DFT results

Task: estimate the LDA result for HfSi2Ti (space group P21/m, No. 11) ((001) biaxial strain ε_∥ = -0.8%, ordered-cell indexing) (remark: doubtful: the average over energy may be far from the value at the Fermi level itself, and can even change the other way).
Answer: density of states N(E) averaged over approximately E_F ± 0.4 eV 0.356 states/eV per atom

Q: What does PET-OMat-S (machine-learned potential) give for half-Heusler NiSbY?
A: The average volume per atom is 21.4 Å^3/atom.
Measurements on it find a volume of 20.96 Å³/atom (diffraction).